Simulation summary

Calculations on La4GePTe2 (space group Imma) (Imma order with 46% unlike pairs) with HSE06 yield a near-Fermi-level density of states (DOS, window half-width ≈ 0.4 eV) of 0.282 states/eV per atom.
Calculations on Rb2VCl2Br4 (space group I4/mmm) (parallel spin configuration) with sX-LDA yield a total magnetic moment per atom of 0.1 μB/atom.
Calculations on NiPtAgCuAl4 (space group Pmm2) with r2SCAN yield a near-Fermi-level density of states (DOS, window half-width ≈ 0.2 eV) of 0.256 states/eV per atom.
Calculations on PbSnO3 (space group Fd-3m) with LDA yield a near-Fermi-level density of states (DOS, window half-width ≈ 0.4 eV) of 0.564 states/eV per atom.
Calculations on VSn2PtS8 (space group P-3m1) (fixed VSn2PtSe8 cell) with r2SCAN+rVV10 yield a total magnetic moment per atom of 0.1 μB/atom.
Calculations on chalcopyrite AgAlTe2 (at 4.5 GPa) with LMBJ yield a calculated minimum vertical band gap of 2.311 eV. When AgAlTe2 (I-42d) at ambient pressure is measured, the band gap is 2.3 eV.
Calculations on CClN (space group Imm2) with rVV10 (remark: doubtful) yield an electron effective mass of 1.08 mₑ.
With r2SCAN, we obtain for Ba2Ca2LiZn (space group Amm2) a near-Fermi-level density of states (DOS, window half-width ≈ 0.2 eV) of 0.937 states/eV per atom.
Calculations on Mg2Hg2ZnTe5 (space group I-4m2) (-1% biaxial strain parallel to (001)) with SevenNet-l3i5 (machine-learned potential) yield a total energy per atom referenced to zero strain of 0.770 meV per atom and a half-trace of the in-plane stress tensor (compression negative) of -0.359 GPa.
With PBEsol, we obtain for CoCu4Sn7 (space group Cmm2) an E_f of 0.1 eV atom⁻¹.
Calculations on C2N2 (space group Pbca) with r2SCAN+D3(BJ) yield a volume of 16 Å3/atom.
Calculations on C10H14N4NiO10 (space group P-1) (at 6 GPa) with PBEsol+SOC yield a total magnetic moment per atom of 0.1 μB/atom.
Calculations on Ga2Al3PAs4 (space group Imm2) with WC yield a hole conductivity effective mass (directional harmonic mean) of 0.198 mₑ.
With r2SCAN, we obtain for NbTa2SiC4 (space group P3m1) a K_0 of 213 GPa.
Calculations on Fe4CoNi15 (space group P4/mmm) (at 12 GPa) with PBEsol yield a near-Fermi-level density of states (DOS, window half-width ≈ 0.4 eV) of 0.967 states/eV per atom, a DOS spin polarization near E_F of -62.59 % and a maximum local spin moment of 2.805 μ_B.
Calculations on Ga7NP6 (space group R3m) with MACE-MPA-0 (machine-learned potential) yield a lowest zone-centre optic mode frequency (negative when imaginary) of 41.35 cm⁻¹.